Calculated properties

Compound  Space group  Case  Method  Atomic volume [A^3/atom]  lab value
Mn2NiGe  P4/mmm  -  DFT (PBEsol)  12  -
tetragonal CsNa4CuO2Se  #123  -  DFT (r2SCAN)  23  -
trigonal Si3C  #164  +2% axial strain in the [11-20] direction  DFT (PBEsol)  15  -
Nb2Co  I4/mcm  +1.5% biaxial strain in the (110) plane  hybrid DFT (HSE06)  15  -
rhombohedral Mg-Ga compound MgGa2  #166  -  DFT (PBEsol)  21  MgGa2 (P63/mmc): volume = 19.01 Å³/atom (diffraction)
orthorhombic CsAu2PSe4  #23  at 1.5 gigapascals  DFT (r2SCAN)  29  -
Ga2Al2N3As  Cmm2  -  MACE-MPA-0 (machine-learned potential)  14  -
tetragonal ordered Ga0.4Al0.6Sb  #119  -  hybrid DFT (HSE06)  29  -
orthorhombic Ag-Al compound Ag4Al  #71  -  DFT (r2SCAN)  17  -
orthorhombic V-W-Rh-Pd compound VWRhPd  #47  -  DFT (PBEsol)  14  -
ZnGa2SiN4  Pmm2  -  optPBE-vdW  11  -
SrGaPO  P3m1  -  PBEsol+D3(BJ)  19  -
Fr2AsCl5  I4mm  -  vdW-DF-cx  35  -
tetragonal SiO2  #122  -  DFT (PBEsol)  15  SiO2 (P3221): volume = 12.54 Å³/atom (diffraction)
MgTe  F-43m  +1.2% uniaxial strain along [110]  DFT (PBEsol)  33  unstrained MgTe (P63mc): volume = 32.42 Å³/atom (diffraction)
rhombohedral Lu2Sc2InN5 (lutetium scandium indium nitride)  #160  -  r²SCAN+D3(BJ)  12  -
Ba2YO3F  P4/nmm  -  HSEsol  18  -
tetragonal Cs2CuAuI6 (cesium copper gold iodide)  #139  -  DFT (PBEsol)  38  -
rhombohedral Bi4Te3 (bismuth telluride)  #166  -  GFN1-xTB (tight binding)  31  -
orthorhombic ZnGeO3  #38  +3% axial strain in the [010] direction  DFT (r2SCAN)  14  -
rhombohedral Cs2SN2  #166  -  hybrid DFT (HSE06)  30  -
rhombohedral TaSe2 (tantalum selenide)  #166  (0001) biaxial strain, ε = +1%  r²SCAN+D3(BJ)  23  unstrained TaSe2 (P63/mmc): volume = 21.67 Å³/atom (diffraction)
orthorhombic Cu2GeSSe2  #44  -  HSEsol  20  -
Mo  -  (111) biaxial strain, ε = +1.6%  DFT (r2SCAN)  16  unstrained Mo (Im-3m): volume = 15.58 Å³/atom (diffraction)